First-principles data

According to MS-PBEl, AgRu4MoNb2 in No. 123 has a V/N of 15 A^3/atom.
According to DFT-r2SCAN, CuLaSi in No. 194 has a V/N of 22 A^3/atom. When it is measured, the volume is 21.41 Å³/atom (diffraction).